Computed values

Formula & Space group & System & Functional & Result & observed \\
\hline
GaBAs2 & R3m & (0001)-plane biaxial strain: -0.75% & r2SCAN meta-GGA & a-axis lattice constant 3.669 Å; c lattice constant 18.45 Å; calculated density 5.338 g/cm3; average nearest-neighbour interatomic distance 2.173 Å; shortest bond length from As to its first coordination sphere 2.069 Å; largest As–ligand distance in the first coordination shell 2.435 Å & - \\
L12 ScGa3 & Pm-3m & - & DFT (PBEsol) & a-axis lattice constant 4.051 Å; calculated density 6.349 g/cm3; average nearest-neighbour interatomic distance 2.864 Å & a = 4.095 Å (diffraction) \\
potassium lanthanum sulfide & R-3m & (0001)-plane biaxial strain: +3% & DFT (PBEsol) & a-axis lattice constant 4.369 Å; c lattice constant 21.15 Å; calculated density 3.450 g/cm3; average nearest-neighbour interatomic distance 2.998 Å; shortest bond length from K to its first coordination sphere 3.267 Å; largest K–ligand distance in the first coordination shell 3.267 Å & unstrained KLaS2 (R-3m): a = 4.265 Å (X-ray diffraction) \\
B2 YIn & - & - & DFT (PBEsol) & a-axis lattice constant 3.705 Å; calculated density 6.651 g/cm3; average nearest-neighbour interatomic distance 3.209 Å & a = 3.81 Å (diffraction) \\
YGaN2 & P3m1 & - & DFT (PBEsol) & a-axis lattice constant 3.519 Å; c lattice constant 5.450 Å; calculated density 5.302 g/cm3; average nearest-neighbour interatomic distance 2.020 Å; shortest bond length from Y to its first coordination sphere 2.155 Å; largest Y–ligand distance in the first coordination shell 2.309 Å & - \\
AlBAs2 & R3m & - & DFT (PBEsol) & a-axis lattice constant 3.677 Å; c lattice constant 18.62 Å; calculated density 4.287 g/cm3; average nearest-neighbour interatomic distance 2.179 Å; shortest bond length from B to its first coordination sphere 2.071 Å; largest B–ligand distance in the first coordination shell 2.219 Å & - \\
wurtzite BeO & P63mc & - & DFT (PBEsol) & a-axis lattice constant 2.689 Å; c lattice constant 4.366 Å; calculated density 3.039 g/cm3; average nearest-neighbour interatomic distance 1.642 Å & a = 2.699, c = 4.401 Å (hexagonal), density = 3 g/cm³ (fiber) \\
BeZnS2 & P3m1 & +2% [0001] uniaxial strain & DFT (PBEsol) & a-axis lattice constant 3.581 Å; c lattice constant 6.078 Å; calculated density 3.408 g/cm3; average nearest-neighbour interatomic distance 2.170 Å; shortest bond length from Be to its first coordination sphere 2.113 Å; largest Be–ligand distance in the first coordination shell 2.175 Å & - \\
D022 titanium trialuminide & I4/mmm & - & DFT (PBEsol) & a-axis lattice constant 3.815 Å; c lattice constant 8.556 Å; calculated density 3.436 g/cm3; average nearest-neighbour interatomic distance 2.698 Å; shortest bond length from Al to its first coordination sphere 2.698 Å; largest Al–ligand distance in the first coordination shell 2.866 Å & a = 3.85, c = 8.59 Å (D0_22), density = 3.4 g/cm³ \\
BN & F-43m & -0.5% biaxial strain in the (111) plane & DFT (PBEsol) & a-axis lattice constant 3.596 Å; calculated density 3.545 g/cm3; average nearest-neighbour interatomic distance 1.555 Å; shortest bond length from B to its first coordination sphere 1.555 Å; largest B–ligand distance in the first coordination shell 1.562 Å; strain perpendicular to the (111) plane 0.080 % & BN (zinc blende, F-43m): a = 3.615 Å (high-pressure form); unstrained BN (cubic, zincblende, F-43m): density = 3.48 g/cm³ (theoretical density) \\
PtCu2 & P-3m1 & - & DFT (PBEsol) & a-axis lattice constant 2.660 Å; c lattice constant 6.278 Å; calculated density 13.91 g/cm3; average nearest-neighbour interatomic distance 2.540 Å & - \\
tetragonal platinum monosulfide & - & - & DFT (PBEsol) & a-axis lattice constant 3.473 Å; c lattice constant 6.066 Å; calculated density 10.31 g/cm3; average nearest-neighbour interatomic distance 2.305 Å; shortest bond length from Pt to its first coordination sphere 2.305 Å; largest Pt–ligand distance in the first coordination shell 2.305 Å & a = 3.47, c = 6.12 Å (cooperite), density = 10.04 g/cm³ (300 K) \\
strontium & Fm-3m & - & DFT (PBEsol) & a-axis lattice constant 5.918 Å; calculated density 2.808 g/cm3; average nearest-neighbour interatomic distance 4.185 Å; average bond length from Sr to its 12 closest atoms 4.185 Å & a = 6.085 Å (α, fcc, 298 K), density = 2.54 g/cm³ (given as specific gravity) \\
GeSi3 & P-4m2 & (001)-plane biaxial strain: -0.8% & r2SCAN meta-GGA & a-axis lattice constant 3.853 Å; c lattice constant 5.517 Å; calculated density 3.180 g/cm3; average nearest-neighbour interatomic distance 2.361 Å; shortest bond length from Si to its first coordination sphere 2.353 Å; largest Si–ligand distance in the first coordination shell 2.386 Å & - \\
LaHg2 & P6/mmm & - & r2SCAN meta-GGA & a-axis lattice constant 5.015 Å; c lattice constant 3.680 Å; calculated density 11.19 g/cm3; average nearest-neighbour interatomic distance 3.074 Å & a = 4.958, c = 3.64 Å (AlB2 type) \\
MgZnO2 & P4/mmm & (001)-plane biaxial strain: +1.2% & DFT (PBEsol) & a-axis lattice constant 3.038 Å; c lattice constant 4.194 Å; calculated density 5.220 g/cm3; average nearest-neighbour interatomic distance 2.097 Å; shortest bond length from Mg to its first coordination sphere 2.097 Å; largest Mg–ligand distance in the first coordination shell 2.148 Å & - \\
SrZn2Sb2 & P-3m1 & +1.5% biaxial strain in the (0001) plane & r2SCAN meta-GGA & a-axis lattice constant 4.575 Å; c lattice constant 7.655 Å; calculated density 5.528 g/cm3; average nearest-neighbour interatomic distance 2.860 Å; shortest bond length from Sr to its first coordination sphere 3.363 Å; largest Sr–ligand distance in the first coordination shell 3.363 Å & unstrained SrZn2Sb2 (P-3m1): a = 4.503, c = 7.721 Å (polycrystal) \\
GaAlN2 & P4/mmm & -2% uniaxial strain along [001] & DFT (PBEsol) & a-axis lattice constant 2.946 Å; c lattice constant 4.060 Å; calculated density 5.877 g/cm3; average nearest-neighbour interatomic distance 2.030 Å; shortest bond length from Al to its first coordination sphere 2.030 Å; largest Al–ligand distance in the first coordination shell 2.083 Å & - \\
AlB2-type hafnium diboride & P6/mmm & - & r2SCAN meta-GGA & a-axis lattice constant 3.133 Å; c lattice constant 3.479 Å; calculated density 11.23 g/cm3; average nearest-neighbour interatomic distance 2.042 Å & a = 3.142, c = 3.476 Å, density = 11.2 g/cm³ (AlB2 type, X-ray density) \\
hcp Sc & P63/mmc & - & DFT (PBEsol) & a-axis lattice constant 3.277 Å; c lattice constant 5.082 Å; calculated density 3.159 g/cm3; average nearest-neighbour interatomic distance 3.168 Å & a = 3.308, c = 5.267 Å (close-packed hexagonal), density = 3 g/cm³ (hcp) \\
α-boron suboxide & - & (0001)-plane biaxial strain: -2% & DFT (PBEsol) & a-axis lattice constant 5.263 Å; c lattice constant 12.32 Å; calculated density 2.725 g/cm3; average nearest-neighbour interatomic distance 1.555 Å; shortest bond length from O to its first coordination sphere 1.460 Å; largest O–ligand distance in the first coordination shell 1.460 Å & unstrained B6O (B4C type, R-3m): density = 2.64 g/cm³ (powder); unstrained B6O (R-3m): a = 5.374, c = 12.331 Å (diffraction) \\
TaMo2 & I4/mmm & - & DFT (PBEsol) & a-axis lattice constant 3.169 Å; c lattice constant 9.565 Å; calculated density 12.89 g/cm3; average nearest-neighbour interatomic distance 2.729 Å & - \\
rutile GeO2 & P42/mnm & - & DFT (PBEsol) & a-axis lattice constant 4.421 Å; c lattice constant 2.883 Å; calculated density 6.165 g/cm3; average nearest-neighbour interatomic distance 1.883 Å; shortest bond length from O to its first coordination sphere 1.883 Å; largest O–ligand distance in the first coordination shell 1.915 Å & a = 4.396 Å (298 K, X-ray powder diffraction), density = 6.24 g/cm³ (tetragonal) \\
CsAu & Pm-3m & at 1.5 GPa & DFT (PBEsol) & a-axis lattice constant 4.041 Å; calculated density 8.303 g/cm3; average nearest-neighbour interatomic distance 3.499 Å; shortest bond length from Cs to its first coordination sphere 3.499 Å; largest Cs–ligand distance in the first coordination shell 3.499 Å; dilatation ΔV/V -7.690 % & CsAu (CsCl type, Pm-3m) at ambient pressure: density = 7.065 g/cm³; CsAu (Pm-3m) at ambient pressure: a = 4.263 Å (X-ray diffraction) \\
cubic BAs & F-43m & +1.5% uniaxial strain along [111] & DFT (PBEsol) & a-axis lattice constant 4.788 Å; calculated density 5.189 g/cm3; average nearest-neighbour interatomic distance 2.068 Å; shortest bond length from B to its first coordination sphere 2.068 Å; largest B–ligand distance in the first coordination shell 2.088 Å; mean transverse normal strain -0.145 % & unstrained BAs (F-43m): a = 4.779 Å (powder, 300 K, X-ray diffraction); unstrained BAs (zincblende, F-43m): density = 5.22 g/cm³ (300 K) \\
CsCl-type ruthenium monosilicide & - & - & DFT (PBEsol) & a-axis lattice constant 2.909 Å; calculated density 8.716 g/cm3; average nearest-neighbour interatomic distance 2.519 Å; d_min(Ru–any atom) 2.519 Å & a = 2.909 Å (CsCl type), density = 8.5 g/cm³ (β, B2) \\
Zr2InN MAX phase & - & - & r2SCAN meta-GGA & a-axis lattice constant 3.292 Å; c lattice constant 14.90 Å; calculated density 7.395 g/cm3; average nearest-neighbour interatomic distance 2.486 Å & a = 3.27, c = 14.83 Å (MAX phase), density = 7.53 g/cm³ (hexagonal, X-ray density) \\
Be2C & Fm-3m & - & DFT (PBEsol) & a-axis lattice constant 4.316 Å; calculated density 2.482 g/cm3; average nearest-neighbour interatomic distance 1.869 Å; shortest bond length from Be to its first coordination sphere 1.869 Å; largest Be–ligand distance in the first coordination shell 1.869 Å & a = 4.339 Å (cubic), density = 2.44 g/cm³ (X-ray) \\
ScGaAl2N4 & P-42m & - & DFT (PBEsol) & a-axis lattice constant 4.510 Å; c lattice constant 4.564 Å; calculated density 4.018 g/cm3; average nearest-neighbour interatomic distance 1.938 Å; shortest bond length from Al to its first coordination sphere 1.913 Å; largest Al–ligand distance in the first coordination shell 1.913 Å & - \\
hcp titanium & - & (0001)-plane biaxial strain: -1.5% & DFT (PBEsol) & a-axis lattice constant 2.858 Å; c lattice constant 4.648 Å; calculated density 4.837 g/cm3; average nearest-neighbour interatomic distance 2.850 Å; shortest bond length from Ti to its first coordination sphere 2.850 Å; largest Ti–ligand distance in the first coordination shell 2.858 Å & unstrained Ti (hcp, P63/mmc): a = 2.95, c = 4.67 Å; unstrained Ti (hexagonal, P63/mmc): density = 4.54 g/cm³ \\
zinc-blende GaAs & F-43m & at 6 GPa & DFT (PBEsol) & a-axis lattice constant 5.525 Å; calculated density 5.698 g/cm3; average nearest-neighbour interatomic distance 2.392 Å; shortest bond length from Ga to its first coordination sphere 2.392 Å; largest Ga–ligand distance in the first coordination shell 2.392 Å; dilatation ΔV/V -7.078 % & GaAs (F-43m) at ambient pressure: a = 5.653 Å (300 K, bulk); GaAs (cubic, F-43m) at ambient pressure: density = 5.3 g/cm³ (single crystal) \\
NaN3 & R-3m & +3% uniaxial strain along [0001] & r2SCAN meta-GGA & a-axis lattice constant 3.548 Å; c lattice constant 15.73 Å; calculated density 1.888 g/cm3; average nearest-neighbour interatomic distance 1.511 Å; shortest bond length from Na to its first coordination sphere 2.505 Å; largest Na–ligand distance in the first coordination shell 2.505 Å & unstrained NaN3 (NaHF2 type, R-3m): a = 3.63, c = 15.2 Å (hexagonal axes); unstrained NaN3 (hexagonal, R-3m): density = 1.846 g/cm³ (293 K) \\